According to DFT (PBEsol), rocksalt tantalum monocarbide (#225) has a phonon-limited resistivity at 300 K of 15 μΩ cm. When TaC (Fm-3m) is measured, the resistivity is 30 μΩ cm (fcc, pyrolytic deposit). At the DFT (PBEsol) level, Cu (Fm-3m) shows a phonon-limited resistivity at 300 K of 2 μΩ cm. In experiments on Cu (Fm-3m), the resistivity is 1.7 μΩ cm (fcc, 293 K). According to r2SCAN meta-GGA, B2 ruthenium aluminide (#221) has a phonon-limited resistivity at 300 K of 7 μΩ cm. Experiment gives it a resistivity of 14.3 μΩ cm (polycrystal, 300 K, van der Pauw). At the DFT (PBEsol) level, TiWAlC (#186) (with the lattice vectors of TiWRuC) shows a phonon-limited resistivity at 300 K of 20 μΩ cm. According to DFT (PBEsol), rocksalt niobium(IV) carbide has a phonon-limited resistivity at 300 K of 18 μΩ cm. When NbC (Fm-3m) is measured, the resistivity is 35 μΩ cm (295 K, handbook value). According to DFT (PBEsol), Ti3ZrN4 (P-6m2) has a phonon-limited resistivity at 300 K of 20 μΩ cm. According to DFT (PBEsol), B2 PdCu (Pm-3m) (remark: doubtful) has a phonon-limited resistivity at 300 K of 4 μΩ cm. When PdCu (Pm-3m) is measured, the resistivity is 5.48 μΩ cm (polycrystal, 295 K, resistometry). At the r2SCAN meta-GGA level, vanadium (#229) (biaxial ε_∥ = +0.75%, (110) plane) (remark: doubtful) shows a phonon-limited resistivity at 300 K of 31 μΩ cm. In experiments on unstrained V (Im-3m), the resistivity is 19.9 μΩ cm (295 K, residual resistivity subtracted). According to DFT (PBEsol), TaTiMoP3 (P3m1) (remark: doubtful) has a phonon-limited resistivity at 300 K of 64 μΩ cm. At the r2SCAN meta-GGA level, B1 lanthanum monosulfide (pressurized to 0.5 GPa) shows a phonon-limited resistivity at 300 K of 18 μΩ cm. Experiment gives LaS (Fm-3m) at ambient pressure a resistivity of 25 μΩ cm (295 K). According to r2SCAN meta-GGA, NaTl-type LiZn (#227) has a phonon-limited resistivity at 300 K of 7 μΩ cm. According to DFT (PBEsol), TaTiC2 (#115) (with the lattice vectors of TaSiC2) has a phonon-limited resistivity at 300 K of 18 μΩ cm. According to DFT (PBEsol), WNb2 (P-3m1) (on the lattice of WMo2) has a phonon-limited resistivity at 300 K of 6 μΩ cm. At the DFT (PBEsol) level, L12 TiPd3 (Pm-3m) (-1.6% uniaxial strain along [001]) shows a phonon-limited resistivity at 300 K of 12 μΩ cm. At the DFT (PBEsol) level, C54 TiSi2 (Fddd) (-0.75% uniaxial strain along [010]) shows a phonon-limited resistivity at 300 K of 11 μΩ cm. As measured, TiSi2 (Fddd) has a resistivity of 18 μΩ cm (bulk material, depends strongly on preparation). At the DFT (PBEsol) level, zirconium disilicide (#70) shows a phonon-limited resistivity at 300 K of 13 μΩ cm. Experimentally, ZrSi2 (Cmcm) has a resistivity of 35 μΩ cm. According to DFT (PBEsol), hexagonal close-packed elemental silver (pressurized to 3 GPa) has a phonon-limited resistivity at 300 K of 2 μΩ cm. Measurements on Ag (Fm-3m) at ambient pressure find a resistivity of 1.59 μΩ cm (bulk). At the r2SCAN meta-GGA level, SrIn2 (#194) (remark: doubtful) shows a phonon-limited resistivity at 300 K of 40 μΩ cm. According to DFT (PBEsol), diyttrium carbide (#166) (biaxial ε_∥ = +3%, (0001) plane) has a phonon-limited resistivity at 300 K of 70 μΩ cm. When unstrained Y2C (R-3m) is measured, the resistivity is 217 μΩ cm (polycrystal, 300 K). According to DFT (PBEsol), Ni3Sn2S2 (#166) (with the lattice vectors of Rh3Sn2S2) has a phonon-limited resistivity at 300 K of 90 μΩ cm. In experiments on unstrained Ni3Sn2S2 (R-3m), the resistivity is 40 μΩ cm (polycrystal, 98% dense, 300 K, Linseis LSR3-800). According to DFT (PBEsol), InAlP2 (R-3m) has a phonon-limited resistivity at 300 K of 47 μΩ cm. At the DFT (PBEsol) level, AuCu3-type YIn3 (+1.5% (001) biaxial strain, out-of-plane dimension fixed) shows a phonon-limited resistivity at 300 K of 14 μΩ cm. As measured, unstrained YIn3 (Pm-3m) has a resistivity of 8 μΩ cm (single crystal, 295 K, four-wire resistance). According to DFT (PBEsol), rocksalt scandium monosulfide (under uniaxial strain of +0.8% in the [001] direction) has a phonon-limited resistivity at 300 K of 29 μΩ cm. As measured, unstrained ScS (Fm-3m) has a resistivity of 20 μΩ cm (300 K). At the DFT (PBEsol) level, Au (Fm-3m) shows a phonon-limited resistivity at 300 K of 2 μΩ cm. Experimentally, it has a resistivity of 2.22 μΩ cm (293 K). According to r2SCAN meta-GGA, face-centered cubic platinum (+2.4% (001) biaxial strain, out-of-plane dimension fixed) has a phonon-limited resistivity at 300 K of 15 μΩ cm. Experimentally, unstrained Pt (Fm-3m) has a resistivity of 10.6 μΩ cm (wire). According to DFT (PBEsol), NiAs-type IrSn (#194) (+1.6% (0001) biaxial strain, out-of-plane dimension fixed) has a phonon-limited resistivity at 300 K of 10 μΩ cm. According to DFT (PBEsol), Mo2CAl (#187) has a phonon-limited resistivity at 300 K of 25 μΩ cm. According to DFT (PBEsol), 1T-palladium ditelluride (+1.6% (0001) biaxial strain, out-of-plane dimension fixed) has a phonon-limited resistivity at 300 K of 20 μΩ cm. When unstrained PdTe2 (CdI2 type, P-3m1) is measured, the resistivity is 60 μΩ cm (ceramic, 300 K, electrical resistivity). At the r2SCAN meta-GGA level, NiSi2 (Fm-3m) (-0.75% uniaxial strain along [001]) shows a phonon-limited resistivity at 300 K of 12 μΩ cm. When unstrained NiSi2 (Fm-3m) is measured, the resistivity is 50 μΩ cm (approximate). At the r2SCAN meta-GGA level, KAu2 (#191) shows a phonon-limited resistivity at 300 K of 12 μΩ cm. At the DFT (PBEsol) level, TiMo3 (#10) (with the lattice vectors of WMo3) shows a phonon-limited resistivity at 300 K of 11 μΩ cm. According to r2SCAN meta-GGA, AlB2-type titanium diboride has a phonon-limited resistivity at 300 K of 7 μΩ cm. In the lab, it shows a resistivity of 7 μΩ cm.